stibnite (Sb2S3) by PBE0, Reuss's bound, as under hydrostatic pressure → incompressibility 12 GPa [lab value: bulk modulus 27.2 GPa (300 K, synchrotron powder XRD)]
hcp Cd in P63/mmc by PBE0, Reuss's bound, as under hydrostatic pressure → incompressibility 48 GPa [lab value: bulk modulus 47.7 GPa]
Bi2MnTe4 in R-3m by DFT (PBEsol) → V/N 30 Å3/atom [lab value: volume 31.69 Å³/atom (diffraction)]
MnPd in Pm-3m by MACE-MPA-0 (a learned potential that was trained on PBE), at its own relaxed structure and not DFT's → heat of formation -0.2 eV/atom
NaAlGe in P4/nmm by RPBE → heat of formation -0.2 eV/atom
BaCrO4 in Pnma by LAK → unit-cell parameter a 9.156 Å, cell parameter along the b axis 5.564 Å, length of lattice vector c 7.382 Å [lab value: a = 9.103, b = 5.526, c = 7.337 Å (diffraction, on the paper's own axes)]
rhombohedral KBiSe2 in R-3m, #166 by HSE06+D3 → computed E_g^dir 2.13 eV [lab value: KBiSe2 (alloy, Fm-3m): band gap 0.84 eV (diffuse reflectance)]
orthorhombic LaAl in Cmcm, #63 by HSEsol → V/N 26 Å3/atom
rock-salt CaS in Fm-3m, #225 by HSE06+D3 → unit-cell parameter a 5.608 Å [lab value: a = 5.689 Å (rock salt, 298 K, X-ray diffraction)]
hexagonal PrNi5 in P6/mmm, #191 by r2SCANh → unit-cell parameter a 4.951 Å, length of lattice vector c 3.918 Å [lab value: a = 4.957 Å]
B2 RuGa in Pm-3m, #221 by r2SCAN-L → V/N 14 Å3/atom [lab value: volume 13.64 Å³/atom (diffraction)]
Nb2AlC MAX phase in P63/mmc, #194 by DFT (LDA) → orientation-averaged shear modulus G 125 GPa, isotropic Young's modulus 308 GPa, isotropic Poisson's ratio 0.232, elastic modulus C11 342 GPa, elastic modulus C12 101 GPa, elastic modulus C13 131 GPa [lab value: shear modulus 117 GPa (polycrystal, ultrasonic speeds of sound), Young's modulus 286 GPa (polycrystal, ultrasonic speeds of sound), Poisson's ratio 0.21 (polycrystal, ultrasonic speeds of sound)]
triclinic Hg7InS6Cl5 in P-1, #2 by vdW-DF3-opt2 → unit-cell parameter a 7.458 Å, cell parameter along the b axis 10.434 Å, length of lattice vector c 13.796 Å, interaxial angle alpha 108.95 °, β 105.22 °, unit-cell parameter γ 93.44 °
perovskite KCoF3 in Pm-3m, #221 by PBE0 → spin moment at the Co site 2.65 Bohr magnetons [lab value: ordered moment 3.3 μB (perovskite, for Co)]
orthorhombic BaMnF4 in Cmc21, #36 by DFT (LDA) → spin moment at the Mn site 3.96 Bohr magnetons [lab value: ordered moment 4.8 μB (for Mn, neutron diffraction)]
orthorhombic ZnSb in Pbca, #61, at the r²SCAN equilibrium geometry by HSE06 with spin-orbit coupling → computed E_g^dir 0.92 eV